First-principles data

Q: What does Boltzmann equation in r2SCAN give for orthorhombic CaHfO3 in Pnma?
A: The proportion of κL due to wave-like phonon tunnelling at room temperature (Boltzmann equation, r2SCAN) is 10.08 %, the ratio of largest to smallest principal lattice thermal conductivity at room temperature from the phonon Boltzmann equation at the r²SCAN level is 1.17, the lattice contribution to the thermal conductivity along the least conducting axis at room temperature, calculated by solving the BTE with the r²SCAN functional is 4.48 W/m·K, the average relative linewidth ⟨Γ/ω⟩ at room temperature from the r2SCAN phonon Boltzmann equation is 2.35 % and the average κL (r2SCAN, 300 K) is 4.9 W/m·K.

Q: What does r2SCAN+U give for rutile-type FeO2?
A: The mean atomic volume is 10 Å^3/atom.
In the lab, FeO2 (P1) shows a volume of 14.21 Å³/atom (diffraction).

Q: What does HSE give for La6O8(O2) in P-31m, no. 162?
A: The calculated band gap is 5.0 eV.

Task: estimate the B3LYP result for Ba2ZrTiO6 in Fm-3m, no. 225.
Answer: mean atomic volume 14 Å^3/atom

Q: What does r²SCAN give for CdBe3Te4 in P-4m2, no. 115?
A: The E_form is -0.4 eV per atom.

Q: What does r²SCAN give for Hf2BiS (10-13) in P63/mmc, no. 194?
A: The workfunction is 3.9 eV.

Q: What does HSE06+D3 give for CaMg2Bi2 in R-3m, no. 166?
A: The E_form is -0.6 eV per atom.

Q: What does r²SCAN give for VOF3 in I41/a, no. 88?
A: The modulus of rigidity is 15 GPa and the E-modulus is 37 GPa.

Q: What does r²SCAN give for the (110) surface of PtPSCl in Pc?
A: The specific surface energy is 0.6 J/m².

Q: What does r²SCAN give for Zn4B6O13 in I-43m, no. 217 (temperature: 300)?
A: The Γ_4ph/Γ_total of heat-carrying phonons at room temperature (r2SCAN, BTE) is 5.7 %.

Task: estimate the r²SCAN result for KTi2SbO6 in P-3, no. 147.
Answer: mean atomic volume 15 Å^3/atom

Task: estimate the a model fitted to full electron-phonon transport (PBEsol, on bands fitted to HSE06's, with spin-orbit coupling) result for AgScSe2 in P-3m1, no. 164 (carriers: holes).
Answer: p-type PF_max (averaged over directions, model fitted to full electron-phonon matrix elements) 4.0 μW/(cm K²)

Q: What does HSE give for BaCuBSe3 in P21?
A: The low-frequency dielectric constant is 9.

Task: estimate the r²SCAN result for ScZr2C3 in P-3m1.
Answer: mean atomic volume 14 Å^3/atom

Q: What does r²SCAN give for PaTa2B3O12 in C2/c?
A: The mean atomic volume is 10 Å^3/atom.

Q: What does r²SCAN give for VF2 in P42/mnm, no. 136?
A: The incompressibility is 109 GPa.